Computed values

Ag4SrAs2 [No. 166] was studied in AM05, where its volume equals 20 Å³ per atom.

SrAgO2 [No. 12] was studied in r2SCAN+D4, where its volume equals 15 Å³ per atom.

Within MEAM (force field), L12 TiCo3 [Pm-3m] (-0.75% biaxial strain in the (001) plane) is found to have a lowest optical phonon at the zone centre (negative if imaginary) of 172.7 cm⁻¹.

stannite-type Cu2CdSnTe4 (-1.6% axial strain in the [001] direction) was studied in MACE-MPA-0 (machine-learned potential) (remark: without LO-TO splitting), where its top optical phonon equals 174 cm⁻¹. In the lab, unstrained Cu2CdSnTe4 (I-42m) shows a highest zone-centre phonon of 196 cm⁻¹ (powder, Raman).

TiHfCN [No. 119] was studied in MACE-MPA-0 (machine-learned potential), where its volume equals 11 Å³ per atom.

Within GGA-PBEsol, HgHfI6 [No. 148] is found to have a volume of 36 Å³ per atom.

Within DFT-LDA, LuBiV2O8 [I-4m2] is found to have a hole mass (harmonic mean over directions) of 1.243 m_e, a shear modulus (Hill average) of 47.86 GPa, a Young's modulus (Hill average) of 129.5 GPa, a highest zone-centre vibration of the computed cell of 883.7 cm⁻¹, a Poisson's ratio (Hill average) of 0.352 and a longitudinal speed of sound in a polycrystal of 5.657 km/s.

In2HfO5 [No. 63] was studied in PET-OMAD-S (machine-learned potential) (remark: without LO-TO splitting), where its top optical phonon equals 742 cm⁻¹.

Within MACE-MPA-0 (machine-learned potential), BeInAlS4 [No. 82] is found to have a bulk modulus of 52 GPa.

Within rVV10, TiWSSe3 [No. 156] (remark: without LO-TO splitting) is found to have a top optical phonon of 361 cm⁻¹.

InAlGe2 [No. 123] was studied in HSE, where its theoretical band gap equals 0.0 eV.

Within r²SCAN, CdAgPO4 [No. 82] is found to have a static permittivity of 7.

Within HISS, PbGeP2 [No. 122] is found to have a volume of 24 Å³ per atom.

Within r²SCAN, ZnSeF [C2] (+0.8% biaxial strain in the (001) plane) is found to have a lowest optical phonon at the zone centre (negative if imaginary) of 65.28 cm⁻¹.

Within OFR2, InGaAl2Sb2As2 [No. 8] (remark: doubtful: it includes the strain energy of another functional's geometry) is found to have an energy of formation of -0.1 eV per atom.

Ga4PAs3 [Pmm2] was studied in r2SCAN+D3(BJ), where its energy of formation equals -0.5 eV per atom.